At the MACE-MPA-0 (machine-learned potential) level, TaGeNi12Ga2 in I4/mmm, no. 139 shows a formation enthalpy of -0.3 eV atom⁻¹.
According to r²SCAN, Mo2IrCo5 in Amm2 has a formation enthalpy of 0.0 eV atom⁻¹.
At the r²SCAN level, the indium bismuth selenide In2BiSe in R-3m, no. 166 shows a formation enthalpy of -0.2 eV atom⁻¹.
According to SevenNet-0 (machine-learned potential), intermetallic Ir3CuAl3 in R3m, no. 160 has a formation enthalpy of -0.2 eV atom⁻¹.
At the HSE level, intermetallic RuPd5 in C2/m, no. 12 (remark: doubtful: it includes the strain energy of another functional's geometry) shows a formation enthalpy of 0.1 eV atom⁻¹.
According to HSE, the beryllium zinc selenide BeZn3Se4 in I-42m, no. 121 has a formation enthalpy of -0.9 eV atom⁻¹.
Experiment gives BaCrO4 (Pnma) a formation enthalpy of -1446 kJ/mol (298 K). At the r²SCAN level, BaCrO4 (barium chromate(VI)) in I4_1/a, no. 88 shows a formation enthalpy of -2.5 eV atom⁻¹.
At the MACE-MPA-0 (machine-learned potential) level, Co5Ge in Cmmm shows a formation enthalpy of 0.0 eV atom⁻¹.
At the HSE level, the manganese iron silicide Mn4Fe5Si3 in Imm2, no. 44 shows a formation enthalpy of -0.1 eV atom⁻¹.
According to GGA-PBEsol, intermetallic Pt7Co in Fm-3m, no. 225 has a formation enthalpy of 0.0 eV atom⁻¹.
At the MS-PBEl level, intermetallic Mo2Cu3 in P4/nmm, no. 129 (remark: doubtful: it includes the strain energy of another functional's geometry) shows a formation enthalpy of 0.2 eV atom⁻¹.
According to GGA-PBEsol, the tungsten titanium tin sulfide WTiSn2S8 in C2/m, no. 12 has a formation enthalpy of -0.6 eV atom⁻¹.
According to r²SCAN, the molybdenum nickel arsenide Mo2NiAs in P2_1/m, no. 11 has a formation enthalpy of -0.1 eV atom⁻¹.
At the GGA-PBEsol level, TaSiGe in P3112 shows a formation enthalpy of -0.4 eV atom⁻¹.
Measurements on Pd2In (Pnma) find a formation enthalpy of -181.2 kJ/mol (powder, 320 K, liquid-tin solution calorimetry). At the r²SCAN level, intermetallic Pd2In in Pnma, no. 62 shows a formation enthalpy of -0.6 eV atom⁻¹.
According to SCAN+rVV10, kesterite-type MgCu2SnSe4 (remark: doubtful: it includes the strain energy of another functional's geometry) has a formation enthalpy of -0.6 eV atom⁻¹.